When Hf3In2Ga3 (P-6m2) is calculated with PET-OMat-S (machine-learned potential), the volume is 20.8 Å³ per atom.

When KCuH2O2 (Amm2) is calculated with WC (remark: doubtful: it includes the strain energy of another functional's geometry), the formation energy is -0.75 eV per atom.

When KScZr2O6 (P4/mmm) is calculated with PBE, the volume is 13.8 Å³ per atom.

We ran TPSS on SnRuAs2 (R3m) (at 0.5 GPa) and found that its calculated band gap is 0.00 eV.

We ran HSE03 on PVO4 (Cmmm) (+2.4% biaxial strain in the (001) plane) and found that its largest spin moment on one atom is 1.386 μB. Experiment gives unstrained PVO4 (Cmcm) an ordered moment of 0.8 μB (for V, 2 K, neutron powder diffraction).

We ran PBEsol on α-ZnSO4 (uniaxial strain ∥ [010]: +0.8%) and found that its lattice constant a is 8.601 Å, its lattice constant b is 6.731 Å, its lattice constant c is 4.764 Å, its density is 3.888 g/cm³, its mean distance to the nearest neighbour is 1.566 Å and its shortest distance from S to its first shell of neighbours is 1.475 Å. In experiments on ZnSO4 (Pnma), a = 8.58, b = 6.73, c = 4.77 Å (diffraction, on the paper's own axes). In experiments on unstrained ZnSO4 (orthorhombic, Pnma), the density is 3.8 g/cm³ (298 K).

We ran PBE on RuCoNiSi6 (P3m1) and found that its volume is 13.8 Å³ per atom.

We ran PBE on Na4P3Br3 (Imm2) and found that its volume is 39.5 Å³ per atom.

We ran r²SCAN on TiMoCSi (R3m) (+3.6% shear strain between [11-20] and [1-100]) and found that its density of states within about 0.2 eV of the Fermi level is 0.724 states/eV per atom, its mean Fermi velocity is 3.518 10⁵ m/s, its energy relative to the unstrained cell is 3.325 meV/atom and its shear stress is 2.338 GPa.

When CsCl-type RuSi (Pm-3m) (-3% uniaxial strain along [110], other dimensions held) is calculated with PET-MAD-S 1.6 (machine-learned potential), the lowest optical phonon at the zone centre (negative if imaginary) is 237.1 cm⁻¹.

When Ti4CoNiCu2 (P4mm) ((110) in-plane biaxial strain of +3.6%, no out-of-plane cell relaxation) is calculated with PBE, the calculated band gap is 0.00 eV.

When ordered CoGe0.25Si0.75 (R3) (ε_biax = +1% in the (0001) plane) is calculated with r²SCAN, the strain normal to the (0001) plane is -0.724 %.

We ran PBE on Al4Sb3As (P-43m) and found that its density is 4.009 g/cm³, its mean distance to the nearest neighbour is 2.592 Å, its lattice constant a is 6.101 Å and its mean distance from the Sb site to its 4 nearest neighbours is 2.677 Å.

When ordered MoSe0.5Te1.5 (P3m1) (uniaxial strain ∥ [11-20]: -1%) is calculated with PBE+D3(BJ), the mean transverse strain is 0.191 %.

We ran SevenNet-l3i5 (machine-learned potential) on Sr2ZrRuO6 (P4/mmm) (uniaxial strain ∥ [001]: -0.5%) and found that its energy relative to the unstrained cell is 0.274 meV/atom and its uniaxial stress, positive in tension is -1.291 GPa.

We ran MACE-MPA-0 (machine-learned potential) on rock-salt ZnO (Fm-3m) (started as C2/c) and found that its formation energy is -1.43 eV per atom. In the lab, ZnO (P63mc) shows a formation enthalpy of -348 kJ/mol (298 K).

We ran PBEsol on MgAl (Imma) and found that its density of states within about 0.4 eV of the Fermi level is 0.420 states/eV per atom and its energy relative to the R-3m order is -16.90 meV/atom.

We ran PBE on CoSi2 (P4/mmm) (remark: doubtful) and found that its spin polarisation near the Fermi level is -33.48 %.

We ran GW (G0W0 from PBE) on rhombohedral LaAlO3 (R-3c) (uniaxial strain ∥ [11-20]: +2.25%) and found that its calculated band gap is 5.26 eV. When unstrained LaAlO3 (R-3c) is measured, the band gap is 5.6 eV (single crystal, optical measurement).

We ran PET-MAD-S 1.6 (machine-learned potential) on Ti6IrAu (Pm-3) (uniaxial strain ∥ [001]: +1.5%) and found that its volume is 16.2 Å³ per atom.

We ran SevenNet-0 (machine-learned potential) on BiPO4 (Cmcm) and found that its volume is 13.9 Å³ per atom. Experiment gives BiPO4 (P21/m) a volume of 13.44 Å³/atom (diffraction).

We ran PBE+D3(BJ) on AuAl3 (Fm-3m) (on the lattice of AuGa3) and found that its calculated band gap is 0.00 eV.

When ordered In0.5Al0.5Sb (P-4m2) is calculated with HSE06+D3(BJ), the calculated band gap is 1.51 eV.

We ran PBEsol on ThPt2Si2 (I4/mmm) ((100) in-plane biaxial strain of -3.6%, no out-of-plane cell relaxation) (remark: without LO-TO splitting) and found that its highest zone-center phonon frequency is 521 cm⁻¹.

We ran PET-OMat-S (machine-learned potential) on SrCaTiMnO6 (Pmmm) (ε_biax = -0.75% in the (001) plane) and found that its volume is 11.5 Å³ per atom.

When GeSiCSn (Cm) (ε_biax = +1.5% in the (001) plane) is calculated with LDA, the density of states within about 0.2 eV of the Fermi level is 0.274 states/eV per atom.

We ran PBEsol on Sc2Ti2O7 (C2/m) (+1.5% uniaxial strain along [100], other dimensions held) and found that its static dielectric constant is 16.4.

We ran r²SCAN on Cd2NiTa2O8 (C2/c) and found that its net magnetic moment is 0.15 μB per atom.

We ran GLLB-SC on ordered Sn0.5Si0.5O2 (C2) (P = 4.5 GPa) (remark: doubtful) and found that its hole mass (harmonic mean over directions) is 8.621 m_e.

We ran SevenNet-l3i5 (machine-learned potential) on ordered Ba0.5Sr0.5RuO3 (Imm2) (ε_biax = +2% in the (001) plane) and found that its energy relative to the unstrained cell is 7.822 meV/atom and its mean in-plane stress, positive in tension is 4.741 GPa.

We ran CHGNet 0.3.0 (machine-learned potential) on PbSnSe2 (R-3m) (remark: without LO-TO splitting) and found that its highest zone-center phonon frequency is 111 cm⁻¹.

When ordered Ta0.5Nb0.5As (Imm2) (ε_biax = +1% in the (001) plane) is calculated with PBEsol, the energy relative to the unstrained cell is 3.062 meV/atom and the mean in-plane stress, positive in tension is 2.931 GPa.